Computed values

Formula	Symmetry	Theory	Heat of formation [eV per atom]	experiment
TiVAs2	P-3m1, No. 164	r²SCAN	-0.85	-
Ca2Ni5Ga	P-3m1, No. 164	r2SCAN+rVV10	-0.18	-
Sr2Sb2O2S3	P2/c, No. 13	r²SCAN	-1.71	-
VCl2	P-31c, No. 163	r2SCAN+U+rVV10	-1.58	VCl2 (CdI2 type, P-3m1): formation enthalpy = -110 kcal/mol, or -1.59 eV/atom (298 K)
LiSi	I41/a, No. 88	r²SCAN	-0.21	formation enthalpy = -37 kJ/mol (at 298 K, from hydrogen sorption equilibria)
Fe2ThO4	I41/amd	r2SCAN+U	-2.48	-
TlI	I4/m, No. 87	r²SCAN	-0.67	TlI (II, Cmcm): formation enthalpy = -124 kJ/mol (298 K)
LiLa2ScS5	Cmc21	PBE	-1.98	-
CdHfF6	Fm-3m, No. 225	r²SCAN	-3.46	-
KCo2F6	Cm	r2SCAN+U	-2.43	-
EuAl2Si2	P-3m1, No. 164	r²SCAN	-0.40	-
CsCrBr2Cl	Cc, No. 9	r2SCAN+rVV10	-1.61	-
Ta2Te	P4/nmm, No. 129	PBE	-0.21	-
half-Heusler TaIrSn	-	PBE	-0.51	-
NiMn(BO3)2	R-3, No. 148	r2SCAN+U	-2.15	-
La6OsInPb	Immm, No. 71	r²SCAN	-0.41	-